Task: estimate the r2SCAN+D3(BJ)+SOC result for a (010)-oriented orthorhombic ZnHg₂S₃ surface [Cmc2₁] (3.5 Å thick).
Answer: CBM depth below vacuum 4.06 eV

Task: estimate the r2SCAN meta-GGA result for a Te_P center (site 1 of 2) in monoclinic ordered AlP₀.₄As₀.₄Sb₀.₂ [Cm] (1 out of 10).
Answer: energy of substitution 1.52 eV

Task: estimate the GGA-PBEsol result for tetragonal MnTl₂Br₄Cl₂ [I4/mmm].
Answer: magnetic moment 0.33 Bohr magnetons per atom

Q: What does BEEF-vdW give for a Co_Si center (site 3 of 7) in orthorhombic Sn₅Si₇ [Pmm2] (1 out of 14) (remark: doubtful)?
A: The total magnetization of the cell is 0.070 μ_B and the largest single-site spin moment (m_max) is 0.040 μ_B.

Q: What does PBEsol+DMFT give for monoclinic Co₅Rh₃ [P2/m]?
A: The highest long-lived on-site d-electron moment in the paramagnetic (PM) phase is 1.029 μ_B, the largest instantaneous d-shell moment m_inst is 1.726 μ_B and the effective mass enhancement is 2.325.

Task: estimate the GGA-PBEsol result for Ga substituting for Al in Ti8Al2C3N3 [P-3m1] (25% Ga).
Answer: electronic density of states near the Fermi level (within about 0.4 eV) 0.321 states/eV per atom

Task: estimate the GGA-PBEsol result for tetragonal Rh₄Cr [I4/m].
Answer: electronic density of states near the Fermi level (within about 0.2 eV) 1.133 states/eV per atom, spin polarization ratio near the Fermi energy 11.44 %, arithmetic mean of the Voigt and Reuss shear moduli 160.0 GPa, Hill Young's modulus EH 398.1 GPa, elastic stiffness constant C11 451.5 GPa and elastic stiffness constant C12 145.2 GPa

Task: estimate the HSE06 hybrid DFT result for Zr substituting for Sc in ScIn [P4/mmm] (1 in 16).
Answer: electronic density of states near the Fermi level (within about 0.4 eV) 0.623 states/eV per atom

Q: What does BEEF-vdW give for a (100)-oriented tetragonal Ni₂ScGe₂ surface [I4/mmm] (3.9 Å thick)?
A: The WF is 4.59 eV.

Q: What does r2SCAN+SOC give for a (001)-oriented monoclinic Mo₂Ta₅ surface [C2/m] (21.5 Å thick)?
A: The electronic density of states near the Fermi level (within about 0.2 eV) is 0.822 states/eV per atom.

Task: estimate the DFT-LDA result for an Au_Ir center in hexagonal Ir₃Hf₅ [P6₃/mcm] (doped with 16.7% gold).
Answer: electronic density of states near the Fermi level (within about 0.4 eV) 0.887 states/eV per atom

Q: What does HSE06+D3 give for a 2D sheet of orthorhombic HfNAt [Pmmn] (2 ML)?
A: The calculated VBM–CBM gap is 1.97 eV.

Q: What does PBEsol+DMFT give for Li2CdCoN2 [Cm]?
A: The highest long-lived on-site d-electron moment in the paramagnetic (PM) phase is 0.484 μ_B, the largest instantaneous d-shell moment m_inst is 1.689 μ_B and the effective mass enhancement is 1.493.

Task: estimate the GGA-PBEsol result for orthorhombic Ga₂Ta₃Zr [Fmm2] (remark: without LO-TO splitting).
Answer: highest phonon wavenumber at q = 0 (without LO–TO splitting) 299 cm^-1

Q: What does DD-r2SCANH give for Cl substituting for P in chalcopyrite ZnSiP2 [I-42d] (1 in 16)?
A: The calculated HOMO-LUMO gap is 0.968 eV.

Q: What does BEEF-vdW give for a Bi_Ba× center in tetragonal BiSn₃Mg₄Ba₂ [P4̄m2] (30-site supercell) (remark: doubtful)?
A: The electronic density of states near the Fermi level (within about 0.4 eV) is 0.275 states/eV per atom.

Task: estimate the HSE06 hybrid DFT result for a P_O center (site 3 of 4) in monoclinic Ti₂ZrCaO₇ [C2] (1 out of 21).
Answer: energy of substitution 6.15 eV

Task: estimate the HISS result for NaAg11Sb4O16 [P2] (remark: doubtful: it includes the strain energy of another functional's geometry).
Answer: ΔE_mix vs. P4122 Ag₃SbO₄ and P4122 Na₃SbO₄ -0.467 meV atom⁻¹

Q: What does HSE06 hybrid DFT give for a film with its surfaces parallel to the (100) planes of FeCuCa₂O₃S (~8 Å thick, outermost Fe replaced by Co) (remark: doubtful)?
A: The electronic density of states near the Fermi level (within about 0.2 eV) is 0.079 states/eV per atom.

Q: What does OFR2 give for monoclinic Ag₃Au₂Mg₂ [C2/m]?
A: The electronic density of states near the Fermi level (within about 0.2 eV) is 0.266 states/eV per atom.

Task: estimate the GGA-PBEsol result for a (100)-oriented orthorhombic SnZnSc surface [Pnma] (13.3 Å thick).
Answer: electronic density of states near the Fermi level (within about 0.2 eV) 0.586 states/eV per atom

Q: What does GGA-PBEsol give for a (100)-oriented tetragonal Ru₂LaGeP surface [I4mm] (4.1 Å thick)?
A: The surface formation energy is 1.92 J m-2.

Q: What does r2SCAN meta-GGA give for an In_Ge center in triclinic Pt₃Ge₂Si₂ [P1̄] (1 out of 10)?
A: The energy of substitution is 0.23 eV.

Task: estimate the r2SCAN+rVV10 result for monoclinic CrSrBaO₄ [P2₁/m].
Answer: magnetic moment 0.29 Bohr magnetons per atom

Task: estimate the GGA-PBEsol result for the (100) surface of In2AlSb3 [Pmmn] (5.0 Å film).
Answer: surface formation energy 0.36 J m-2

Q: What does r2SCAN meta-GGA give for a Sn_Ti center (next to 6 N) in trigonal MoTiCN [P3̄m1] (1 out of 8)?
A: The electronic density of states near the Fermi level (within about 0.4 eV) is 0.418 states/eV per atom.

Task: estimate the HSE06 hybrid DFT result for a (101̄0)-oriented rhombohedral Pt₃Ba surface [R3̄m] (5.2 Å thick).
Answer: calculated VBM–CBM gap 0.00 eV

Q: What does DFT-LDA give for rhombohedral BiLa₂S [R3̄m] (remark: doubtful: it includes the strain energy of another functional's geometry)?
A: The E_f is -1.61 eV per atom.

Task: estimate the HISS result for monoclinic ordered Mg₀.₂₅Zn₀.₇₅S [Cm].
Answer: calculated minimum direct energy gap 4.057 eV
Experiment gives Mg0.25Zn0.75S (alloy, P63mc) a band gap of 3.95 eV (film, 300 K, optical transmission).

Task: estimate the r2SCAN meta-GGA result for a Te_Si× center in orthorhombic ZnCu₂SiSe₂Te₂ [Fmm2] (32-atom cell, chemical potentials of the pure elements) (remark: doubtful: it includes the strain energy of another functional's geometry).
Answer: formation enthalpy 2.11 eV

Q: What does r2SCAN meta-GGA give for a Sc_Hf center in a sheet of ordered Hf₀.₅Zr₀.₅STe (1 out of 6)?
A: The energy of substitution is -0.37 eV.

Task: estimate the MACE-MPA-0 (machine-learned potential) result for a N_O center (site 1 of 4) in orthorhombic ordered Ba₀.₅Ca₀.₅SnO₃ [Pmn2₁] (1 out of 24).
Answer: energy of substitution 4.92 eV